Simulation summary

As measured, GaN (P63mc) has a volume of 11.52 Å³/atom (diffraction). MACE-MPA-0+D3(BJ) (machine-learned potential) predicts that wurtzite GaN (P63mc) has a volume of 11 Å³ per atom.

DFT-r2SCAN gives the zirconium vanadium nitride ZrVN₂ (R-3m) a density of 6.811 g/cm³, a mean distance to the nearest neighbour of 2.159 Å, a lattice constant a of 3.120 Å, a lattice constant c of 14.76 Å and a mean distance from the Zr site to its 6 nearest neighbours of 2.229 Å.

DFT-PBE gives the hafnium zirconium nitride Hf₃ZrN₄ (Imm2) (under uniaxial strain of -2% in the [010] direction) a density of states within about 0.2 eV of the Fermi level of 0.230 states/eV per atom, an energy relative to the unstrained cell of 7.536 meV/atom and a uniaxial stress, positive in tension of -10.32 GPa.

DFT-PBE gives the thulium nickel boride Tm₂Ni₅B₄ (Fmmm) an energy of formation of -0.4 eV per atom.

PET-OMAD-S (machine-learned potential) gives the gold sulfide Au₈S (F-43m) a lowest optical phonon at the zone centre (negative if imaginary) of -41.42 cm⁻¹.

DFT-r2SCAN gives 3R-TaS₂ a density of states within about 0.2 eV of the Fermi level of 0.702 states/eV per atom and a mean Fermi velocity of 2.862 10⁵ m/s.

DFT-PBEsol predicts that AgCuIn₂ intermetallic (Pmm2) has a volume of 19 Å³ per atom.

MACE-MPA-0 (machine-learned potential) predicts that CeAsO₄ (I4₁/a) has an energy of formation of -2.4 eV per atom.

SevenNet-l3i5 (machine-learned potential) gives L21 InAu₂Tb an energy of formation of -0.7 eV per atom.

LDA+U gives Ni2HfSnO6 (R3) a net moment of 0.4 μB per atom.

PET-OMAD-S (machine-learned potential) gives Ga₅PAs₂Sb₂ (R3m) (at 4.5 GPa) a volume of 23 Å³ per atom.

DFT-PBEsol gives Ga2Al2As3Sb (Pm) a calculated smallest direct gap of 0.571 eV.

DFT-PBEsol predicts that a nanosheet of VOBr has a work function of 4.9 eV.

DFT-PBEsol predicts that Co₂PtNi₂ intermetallic (R-3m) (+1.6% equibiaxial strain in (0001), other strain components zero) has a density of states within about 0.2 eV of the Fermi level of 1.293 states/eV per atom, a spin polarisation near the Fermi level of -74.58 %, a largest spin moment on one atom of 1.800 μB and a mean in-plane stress, positive in tension of 8.733 GPa.

PBE+D3(BJ) gives the tantalum molybdenum selenide TaMoSe₄ (P-6m2) a resistivity times mean free path, ρλ (along c) of 248.2 10⁻¹⁶ Ω m².

CHGNet 0.3.0+D3(BJ) (machine-learned potential) gives the lead zinc iodide PbZnI₄ (P3m1) (under biaxial strain of -2.4% in the (0001) plane) an energy relative to the unstrained cell of 4.060 meV/atom and a mean in-plane stress, positive in tension of -0.768 GPa.

DFT (LDA) predicts that Ti₃SiS₈ (R-3m) has a volume of 18 Å³ per atom.

r²SCAN+SOC predicts that MoSi2-type CuHf₂ has a density of states within about 0.2 eV of the Fermi level of 0.463 states/eV per atom and a mean Fermi velocity of 3.794 10⁵ m/s.

DFT-PBE predicts that Sn₂SbTaO₆ (I4/m) has a lowest optical phonon at the zone centre (negative if imaginary) of -185.6 cm⁻¹.

MS2 predicts that the copper bismuth chloride CuBiCl₄ (R-3m) has a mean electron mass of 0.91 electron masses.

PW91 predicts that RuRhAl₂ intermetallic (P4/mmm) (under uniaxial strain of -2% in the [110] direction) has a density of states within about 0.2 eV of the Fermi level of 0.418 states/eV per atom and a mean Fermi velocity of 5.393 10⁵ m/s.

In the lab, Si0.5Ge0.5 (diamond-type random alloy, Fd-3m) shows a highest zone-centre phonon of 490 cm⁻¹ (film, 300 K, Raman scattering). GFN1-xTB (tight binding) gives SiGe (P3m1) (at 3 GPa) (remark: without LO-TO splitting) a top optical phonon of 464 cm⁻¹.

DFT-PBEsol predicts that La2O2Te (I4/mmm) has a lowest optical phonon at the zone centre (negative if imaginary) of 76.32 cm⁻¹.

revPBE gives Ni₂Pd₃VSiGe₂ (Pm) a calculated band gap of 0.0 eV.